* tetragonal TiBaO3, under biaxial strain of -2% in the (001) plane: rigid-ion Morse (force field) (remark: doubtful) cell volume per atom 12.6 Å^3/atom [expt.: unstrained TiBaO3 (P4mm): volume = 12.86 Å³/atom (diffraction)]
* RbBr (Pm-3m): PBE cell volume per atom 37.3 Å^3/atom [expt.: RbBr (Fm-3m): volume = 40.65 Å³/atom (diffraction)]